First-principles data

SrMgSe2 [R-3m], -1.5% biaxial strain in the (0001) plane by PBE => V/N 25.3 Å^3/atom
cubic intermetallic Cu2AuSn [Fm-3m, #225] by r²SCAN (remark: doubtful) => V/N 15.7 Å^3/atom
mohite (Cu2S3Sn), -1% equibiaxial strain in (001) by LDA => V/N 18.8 Å^3/atom; vs observed: unstrained Cu2S3Sn (Cc): volume 20.06 Å³/atom (293 K, diffraction)
B2 CaCd [Pm-3m] by PW91 => V/N 28.2 Å^3/atom
Zn3Ge3P4F4 [Imm2] by SevenNet-0 (machine-learned potential) (remark: doubtful: it relaxed to a cell whose proportions differ from the given one's by over 8%) => V/N 18.6 Å^3/atom
trigonal AsBGaN [P3m1, #156] by PBE+D4 => V/N 12.8 Å^3/atom
Li3Fe3NbO8 [R-3m], +1.5% uniaxial strain along [0001] by PET-OMat-S (machine-learned potential) => V/N 10.8 Å^3/atom
rhombohedral ordered LiTa0.5Nb0.5O3 [R3, #146] by PBEsol => V/N 10.6 Å^3/atom
tetragonal ordered AlAs0.5Sb0.5 [P-4m2, #115] by PET-MAD-S 1.6+D3(BJ) (machine-learned potential) => V/N 25.7 Å^3/atom
trigonal AsGa6N5 [P31m, #157] by GFN1-xTB (tight binding) => V/N 14.3 Å^3/atom
trigonal ordered Ge0.625Si0.375 [P3m1, #156], ε_[11-20] = -1.6%, uniaxial by GFN1-xTB (tight binding) => V/N 23.2 Å^3/atom
monoclinic GeRu5Si2 [P2/m, #10], -3% equibiaxial strain in (100) by PBE => V/N 13.3 Å^3/atom
tetragonal O6PtSr2Te [I4/m, #87], at 4 GPa by PBEsol => V/N 13.5 Å^3/atom
monoclinic MoReS2Se2 [Cm, #8], ε_[010] = -1.6%, uniaxial by PBE+D3(BJ) => V/N 18.1 Å^3/atom
fcc Ni, ε_[001] = +0.8%, uniaxial by SCAN => V/N 10.3 Å^3/atom; vs observed: unstrained Ni (Fm-3m): volume 10.94 Å³/atom (diffraction)
rhombohedral ordered Cs0.25K0.75Cl [R-3m, #166], ε_[11-20] = -1.6%, uniaxial by SevenNet-l3i5+D3(BJ) (machine-learned potential) => V/N 33.1 Å^3/atom
wurtzite GaN [P63mc, #186] by PBEsol+D3(BJ) => V/N 11.3 Å^3/atom; vs observed: volume 11.52 Å³/atom (diffraction)
Si2CO6 [C2], +1% uniaxial strain along [010] by PBE => V/N 10.7 Å^3/atom
CuZn2GaSe4 [R3m], -1% biaxial strain in the (0001) plane by PBEsol => V/N 22.0 Å^3/atom
monoclinic ordered Ba0.5Sr0.5Ga4 [C2/m, #12] by RPBE => V/N 23.8 Å^3/atom
Cd3HgTe4 [P3m1] by r²SCAN => V/N 35.4 Å^3/atom
orthorhombic platinum iridium silicide (PtIrSi2) [Pmn21, #31], +2% equibiaxial strain in (001) by LDA => V/N 14.7 Å^3/atom
AgAuIn2O4 [P-6m2] by MACE-MPA-0 (machine-learned potential) => V/N 15.6 Å^3/atom
tetragonal GeMgO2 [P4mm, #99] by rev-vdW-DF2 => V/N 15.5 Å^3/atom
trigonal AsClCu2 [P3m1, #156], -1% equibiaxial strain in (0001) by MACE-MPA-0 (machine-learned potential) => V/N 17.4 Å^3/atom
trigonal lead zirconium nitride (PbZrN2) [P3m1, #156], at 3 GPa by r2SCAN+rVV10 => V/N 18.6 Å^3/atom
monoclinic ordered HgS0.25Se0.25Te0.5 [Cm, #8] by PBE => V/N 33.1 Å^3/atom
hexagonal intermetallic LaNi2Zn [P63/mmc, #194], -2.4% equibiaxial strain in (0001) by PBEsol => V/N 15.3 Å^3/atom
trigonal CdH2O2 [P-3m1, #164] by rev-vdW-DF2 => V/N 10.0 Å^3/atom; vs observed: CdH2O2 (Cm): volume 9.85 Å³/atom (diffraction)
In [I-43d] by LDA => V/N 24.4 Å^3/atom; vs observed: In (I4/mmm): volume 26.02 Å³/atom (diffraction)
LaAlO3 [Imma], at 4.5 GPa by PBEsol => V/N 10.6 Å^3/atom; vs observed: LaAlO3 (Pm-3m) at ambient pressure: volume 11.08 Å³/atom (diffraction)
trigonal ordered TiW0.5Mo0.5S4 [P3m1, #156] by GFN1-xTB (tight binding) (remark: doubtful: it relaxed to a cell whose proportions differ from the given one's by over 8%) => V/N 17.1 Å^3/atom